Simulation summary

At the r2SCAN meta-GGA level, bct C [I4/mmm] shows a bulk modulus B of 417 GPa. Experiment gives C (cubic, Fd-3m) a bulk modulus of 442 GPa (298 K).
According to SevenNet-l3i5 (machine-learned potential), RuNiSi4 [R-3m] has a volume per atom of 14.3 Å³/atom.
At the HSE06 hybrid DFT level, a freestanding sheet of AlGa2Sb3Se9 (remark: doubtful) shows an ionization energy of 5.87 eV.
According to DFT (PBEsol), B2 NiMn has a bulk modulus B of 178 GPa.
According to DFT (PBE), Y2FeGa10 [I4/mmm] has a volume per atom of 19.1 Å³/atom.
According to PBE+D3(BJ), Sb4As3I3 [Cm] has a volume per atom of 30.3 Å³/atom.
According to DFT (PBEsol), InGaAl2P4 [Cm] ((001)-plane biaxial strain: -1.5%) has an average electron effective mass of 0.34 m_e.
According to DFT (PBEsol), B2NAs [P3m1] has an elastic stiffness constant C44 of 117.9 GPa.
At the r2SCAN+D3(BJ) level, CsAuF2 [R-3m] (remark: doubtful) shows a directional harmonic mean hole mass ⟨1/m_h*⟩⁻¹ of 2.335 m_e.
At the DFT (PBEsol) level, wurtzite ZnS [P63mc] shows an elastic stiffness constant C33 of 150.5 GPa and an elastic stiffness constant C44 of 28.50 GPa. Measurements on it find a C33 of 138 GPa (single crystal, ultrasonic) and a C44 of 28.6 GPa.
At the DFT (PBE) level, NbWC2 [P-6m2] shows a calculated band gap of 0.00 eV.
At the MACE-MPA-0 (machine-learned potential) level, GeSn6C [Pm] shows a volume per atom of 28.8 Å³/atom.
According to r2SCAN meta-GGA, Ti2CoCu [P4/mmm] (remark: doubtful) has a magnetic moment of 0.00 μB per atom.
According to DFT (PBEsol), Sc2InAlN4 [P3m1] has a directional harmonic mean hole mass ⟨1/m_h*⟩⁻¹ of 0.614 m_e, a Voigt–Reuss–Hill shear modulus of 49.81 GPa, a VRH Young's modulus of 134.4 GPa, an elastic stiffness constant C11 of 239.7 GPa and an elastic stiffness constant C12 of 128.7 GPa.
At the Stillinger-Weber (force field) level, Cd3HgS3Se [P3m1] shows an elastic stiffness constant C44 of 31.04 GPa, a polycrystalline Poisson's ratio ν (Hill average) of 0.258, a v_L (polycrystal) of 4.261 km s⁻¹, an isotropic aggregate V_S of 2.434 km s⁻¹ and an elastic-constant Debye temperature T_D of 273.2 K.
At the GLLB-SC level, Ba2TiSnO6 [Amm2] shows a calculated direct band gap of 4.661 eV.